We ran AM05 on orthorhombic uranium diantimonide (space group Pnma, #62) and found that its density of states within about 0.4 eV of the Fermi level is 2.354 states/eV per atom, its spin polarisation near the Fermi level is 82.38 % and its largest spin moment on one atom is 2.014 μB. As measured, USb2 (P4/nmm) has an ordered moment of 1.9 μB (for U, at a low temperature, by neutron diffraction, on a single crystal).
We ran PBEsol on rhombohedral CoAg4Al3 (space group R3m, #160) (magnetic ordering: ferromagnetic) and found that its lattice constant a is 2.845 Å, its lattice constant c is 52.13 Å, its density is 7.789 g/cm³ and its mean distance to the nearest neighbour is 2.652 Å.
We ran rev-vdW-DF2 on LaCuOS (space group P4/nmm) and found that its hole mass (harmonic mean over directions) is 0.792 m_e.
We ran PBEsol on rhombohedral Ta5C3P2 (space group R-3m, #166) (under uniaxial strain of +3% in the [0001] direction, other dimensions fixed) and found that its density of states within about 0.2 eV of the Fermi level is 0.274 states/eV per atom, its energy relative to the unstrained cell is 15.74 meV/atom and its uniaxial stress, positive in tension is 13.05 GPa.
When monoclinic Cd8S6TeSe (space group Pm, #6) (using the Hg8S6TeSe cell parameters) is calculated with PBEsol, the calculated band gap is 0.8 eV.
When MgHgZn2Te4 (space group Amm2) (-2% biaxial strain in the (010) plane) is calculated with MN12-SX, the calculated smallest direct gap is 1.378 eV.
When trigonal VZrPtS6 (space group P3m1, #156) (using the HfZrPtS6 cell parameters) is calculated with N12, the density of states within about 0.2 eV of the Fermi level is 0.412 states/eV per atom, the spin polarisation near the Fermi level is 80.12 % and the largest spin moment on one atom is 1.210 μB.
When hexagonal neon (space group P6_3/mmc, #194) (at p = 1.5 GPa) is calculated with BEEF-vdW, the calculated smallest direct gap is 12.10 eV. In the lab, Ne (solid, Fm-3m) at ambient pressure shows a band gap of 21.4 eV (between occupied and unoccupied single-particle bands).
We ran PBEsol on WSn4C5 (space group P3m1) and found that its calculated band gap is 0.0 eV.
We ran SevenNet-l3i5 (machine-learned potential) on trigonal cobalt metaphosphate (space group P-31m, #162) (remark: not the ground state) and found that its shear modulus (Hill average) is 73.98 GPa, its Young's modulus (Hill average) is 192.5 GPa, its elastic constant C11 is 412.1 GPa, its elastic constant C12 is 166.9 GPa, its elastic constant C13 is 41.67 GPa and its elastic constant C33 is 232.1 GPa.
When B2 IrAl (space group Pm-3m, #221) is calculated with optB88-vdW, the density of states within about 0.2 eV of the Fermi level is 0.387 states/eV per atom.
We ran PBEsol on KIBr2 (space group R-3m) and found that its electron effective mass is 0.69 electron masses.